Computed values

1. Heusler MnFe₂Si, under uniaxial strain of -0.75% in the [001] direction: DFT-HSE06 magnetic moment per atom 2.4 μB per atom [measured: unstrained MnFe2Si (Fm-3m): saturation moment per atom = 0.4625 μB (2 K, spontaneous magnetization)]
2. TiMn2Ga (Fm-3m), -1.2% biaxial strain in the (001) plane: r²SCAN+rVV10 (remark: doubtful) calculated bandgap 0.0 eV
3. Cd₅ZnTe₂S₂Se₂ (Cm): DFT-PBEsol compression modulus 51 GPa
4. intermetallic ScTiAg₈ (P4/m): DFT-PBEsol (remark: without LO-TO splitting) highest phonon wavenumber at q = 0 (without LO–TO splitting) 223 cm^-1
5. HfZrO4 (Cmmm): DSH calculated bandgap 6.3 eV
6. t-LaVO₄, pressure: 1.5 GPa: DFT-PBEsol (remark: without LO-TO splitting) highest phonon wavenumber at q = 0 (without LO–TO splitting) 879 cm^-1 [measured: LaVO4 (monazite, P21/c) at ambient pressure: highest zone-centre phonon = 881 cm⁻¹ (infrared)]
7. KNaCd₂BiAs (Imm2): DFT-PBEsol compression modulus 23 GPa
8. ordered Hg₀.₂₅Zn₀.₇₅Se₀.₅Te₀.₅ (R3m), under uniaxial strain of +2% in the [1-100] direction, other dimensions fixed: PBEsol+D3 calculated bandgap 0.0 eV
9. Rb₂SiF₂Cl₄ (C2/m): PET-MAD-S 1.6 (machine-learned potential) ΔHf -2.3 eV atom⁻¹
10. intermetallic VPd₂Pt (P4/mmm), -1.6% (100) biaxial strain: PBEsol+DMFT maximum dynamically screened moment of a d shell in the paramagnetic state 1.433 μB, max. instantaneous d moment 2.277 μB, mass enhancement factor 2.241
11. platinum germanide Pt₂Ge (P-62m), keeping the Ni₂Ge lattice: DFT-r2SCAN bulk resistivity at room temperature 9 μΩ cm
12. intermetallic Zr₂PtPdGa₂ (P-6m2): PET-OMAD-S (machine-learned potential) compression modulus 131 GPa
13. intermetallic AgAu₅Ga₂ (I4/mmm): PET-MAD-S 1.6 (machine-learned potential) (remark: doubtful: it relaxed to a cell whose proportions differ from the given one's by over 8%) C11 79.89 GPa, C12 81.37 GPa, C13 94.46 GPa, C33 149.0 GPa, C44 12.98 GPa
14. LaHgAsO (P4/nmm): DD-RSH-CAM calculated bandgap 1.0 eV
15. RbCsAg₃AuAs₂ (Cm): DFT-PBEsol (remark: doubtful) average ε∞ 10.67, direction-averaged n(0) 3.266
16. hafnium tantalum tungsten silicide Hf₂TaWSi₂ (P-4m2): DFT-PBEsol N(E) within ~0.4 eV of EF 0.404 states/eV per atom, ω_max(Γ) of the simulation cell 375.3 cm^-1
17. cobalt platinum fluoride CoPtF₆ (R-3), +1.6% (10-10) biaxial strain: revM11 largest atomic spin magnetic moment 2.805 μB
18. titanium copper antimonide TiCu₅Sb (P4/mmm): WC ΔHf 0.2 eV atom⁻¹
19. GaGeO3 (P-31m), -2.4% uniaxial strain along [11-20]: DFT (LDA) strain energy 5.011 meV atom⁻¹, uniaxial stress (+ tensile, − compressive) -5.453 GPa
20. indium bismuth nitride In₄Bi₃N (P-43m): PET-OMAD-S (machine-learned potential) average volume per atom 31 Å3/atom
21. sodium cadmium selenide Na₂CdSe₂ (P3m1): PET-OMAD-S (machine-learned potential) lowest optical-branch frequency at the BZ center (negative for an imaginary mode) 68.65 cm^-1, Tr(κL)/3 at room temperature 1.140 W/(m·K), lattice thermal conductivity perpendicular to the c axis at room temperature 1.329 W/(m·K), κph ∥ c at room temperature 0.764 W/(m·K), isotopically pure lattice thermal conductivity κ_pure at room temperature, averaged over x, y and z 1.146 W/(m·K)
22. K4SnGeSe2Te2 (Pm): DFT-PBEsol hole conductivity effective mass (directional harmonic mean) 0.378 m_e, G_Hill 7.20 GPa, modulus of elasticity (Hill average) 18.72 GPa, ω_max(Γ) of the simulation cell 246.8 cm^-1, mixing energy relative to K₂SnSeTe and K₂GeSeTe in the P21/m structure -1.953 meV atom⁻¹, Poisson's ratio (Voigt–Reuss–Hill average) 0.301
23. hcp Re: SG4 average volume per atom 15 Å3/atom [measured: volume = 14.71 Å³/atom (diffraction)]
24. Ti3C2 (P-3m1): DFT (LDA) ΔHf -0.8 eV atom⁻¹